Computed values

Ti2Pt2GeSi (P-4m2); PBEsol; lattice parameter a 4.155 Å; unit-cell parameter c 5.883 Å; calculated density 9.589 g/cm³; average nearest-neighbor distance 2.538 Å; shortest bond length from Pt to its first coordination sphere 2.522 Å; distance from platinum to the furthest atom in its first coordination sphere 2.570 Å
vanadium nickel silicide (VNiSi) (F4̄3m, cubic); PBEsol; calculated density 5.744 g/cm³; average nearest-neighbor distance 2.347 Å; lattice parameter a 5.420 Å; mean bond length between the V site and its 4 nearest neighbours 2.347 Å
h-BN (P63/mmc), +2% uniaxial strain along [1-100], other dimensions held; GW (G₀W₀@PBE); computed E_g (direct) 4.981 eV [experimental value: BN (hexagonal (h-BN), P63/mmc): smallest direct gap = 6.45 eV (film, doped, 300 K, photocurrent excitation spectroscopy)]
ZrW2 (Fd-3m); PET-MAD-S 1.6 (machine-learned potential); average volume per atom 18.6 Å³/atom [experimental value: volume = 18.36 Å³/atom (diffraction)]
Tl3BrI2 (P4/mmm); PBEsol; bulk modulus 24 GPa
ordered Sn₀.₇₅Ge₀.₂₅O₂ (Cmmm, orthorhombic), uniaxial [010] strain of -1%; HSE06@PBE; computed E_g (direct) 2.736 eV
CdB₄Si (Pmmm, orthorhombic); PET-MAD-S 1.6 (machine-learned potential) (remark: without LO-TO splitting); highest-frequency Γ mode without LO–TO splitting 845 cm^-1
In2Ga2SSe3 (P3m1); PBE+D3(BJ); min. optical phonon freq. at Γ (imag. as negative) 15.39 cm^-1